Within HSE06, corrected for spin-orbit coupling, zircon-type bismuth vanadate is found to have a calculated E_gap of 3.58 eV.

LaVO4 (P21/c) was studied in r²SCANh, where its calculated direct gap E_g^dir equals 5.00 eV.

jamesonite Pb4FeSb6S14 was studied in r²SCAN+D3 (remark: D3 may have made this false), where its cell volume per atom equals 24.2 Å3/atom. Experimentally, it has a volume of 23.81 Å³/atom (diffraction).

Within r2SCAN meta-GGA, PbFCl-type bismuth oxybromide is found to have a cell volume per atom of 21.9 Å3/atom. As measured, it has a volume of 20.64 Å³/atom (diffraction).

rhodium triantimonide (Im-3, no. 204) was studied in r²SCAN+D3, where its cell volume per atom equals 24.8 Å3/atom. Experimentally, it has a volume of 24.59 Å³/atom (diffraction).

Within HSE06 hybrid DFT, tetragonal sodium borohydride (P42/nmc, no. 137) (remark: in the model cell's axes, which needn't be the real crystal's) is found to have a c11 of 39.0 GPa, a c12 of 6.2 GPa, a c13 of 12.6 GPa, a c33 of 41.7 GPa, a c44 of 9.5 GPa and a c66 of 6.0 GPa.

monoclinic double perovskite strontium yttrium niobate was studied in r²SCAN0, where its formation enthalpy equals -3.42 eV/atom.

Within HSEsol, Heusler Ni2MnSn (Fm-3m) is found to have a formation enthalpy of -0.38 eV/atom. When it is measured, the formation enthalpy is -119 kJ/mol, or -0.308 eV per atom (give or take 0.03, by high-temperature direct reaction calorimetry).

Within r²SCANh, CaFeSi2O6 (C2/c, no. 15) is found to have a lattice parameter along the a axis of 9.825 Å, a lattice constant b of 8.993 Å, a c-axis length of 5.235 Å and a β of 104.58 degrees. When CaFeSi2O6 (C2/c) is measured, a = 9.845, b = 9.029, c = 5.245 Å (single crystal, 298 K, single-crystal X-ray diffraction, on the paper's own axes).

Within r²SCANh, AlVTe2O8 (P21/c, no. 14) is found to have a cell volume per atom of 13.1 Å3/atom. Experiment gives AlVTe2O8 (P21/c) a volume of 13.05 Å³/atom (298 K, diffraction).

spinel LiTi2O4 was studied in r2SCAN meta-GGA (remark: without LO-TO splitting), where its highest optical phonon frequency at Γ equals 639 1/cm. Experiment gives LiTi2O4 (Fd-3m) a highest zone-centre phonon of 625 cm⁻¹ (at 294 K, by Raman scattering, on a single-crystalline film).

Rb3Nb2AsSe11 (Cc, no. 9) was studied in r²SCAN+D4, where its calculated E_gap equals 1.46 eV.

cubic perovskite potassium cobalt fluoride was studied in r²SCAN+U (remark: the highest of several; with HSE06's ε∞), where its ω_LO(q → 0) equals 527 1/cm.

Within DFT (PBEsol), beta-lithium aluminide (Fd-3m, no. 227) is found to have a cell volume per atom of 15.8 Å3/atom.

Within r2SCAN meta-GGA, InTe (Fm-3m) (remark: without LO-TO splitting) is found to have a highest optical phonon frequency at Γ of 82 1/cm.

Within BEEF-vdW, CsCl-type thallium chloride is found to have a bulk modulus B of 17 GPa. Experiment gives it a bulk modulus of 23.6 GPa (cubic, single crystal, 293 K, from single-crystal elastic constants).

Within DFT (PBE), wurtzite MgTe (P63mc) is found to have a formation enthalpy of -0.88 eV/atom. In experiments on it, the formation enthalpy is -208 kJ/mol (wurtzite (B4), 298 K).

Li2PbGeS4 (I-42m) was studied in HSEsol, where its calculated E_gap equals 3.00 eV. Measurements on it find a band gap of 2.41 eV (tetragonal).

CaTi2O4-type magnesium chromite was studied in r²SCAN+rVV10, where its lattice parameter along the a axis equals 2.834 Å, its lattice constant b equals 9.464 Å and its c-axis length equals 9.647 Å. Experimentally, MgCr2O4 (Cmcm) has a = 2.851, b = 9.489, c = 9.679 Å (powder, X-ray diffraction, on the paper's own axes).

B1 magnesium sulfide was studied in optB88-vdW, where its bulk modulus B equals 76 GPa. Experimentally, MgS (Fm-3m) has a bulk modulus of 78.9 GPa.

akimotoite (magnesium metasilicate) was studied in r2SCAN meta-GGA, where its c33 equals 376 GPa, its c44 equals 109 GPa and its c66 equals 156 GPa. In the lab, MgSiO3 (R-3) shows a C33 of 382 GPa (ilmenite structure, 298 K), a C44 of 106 GPa (ilmenite, single crystal) and a C66 of 152 GPa (ilmenite, single crystal).

Within HSE06 hybrid DFT, ordered scheelite-type bismuth iron molybdate is found to have an optical permittivity ε_opt of 4.93.

orthorhombic calcium chloride (Pnnm, no. 58) was studied in HSE06 hybrid DFT, where its formation enthalpy equals -2.57 eV/atom. Experimentally, it has a formation enthalpy of -2.749 eV/atom (298 K, experimental value from the JANAF tables).

Within optB86b-vdW, zinc phosphorus trisulfide (C2/m, no. 12) is found to have a lattice parameter along the a axis of 5.962 Å, a lattice constant b of 10.325 Å, a c-axis length of 6.739 Å and a β of 107.04 degrees. As measured, it has a = 5.97 Å (on the paper's own axes).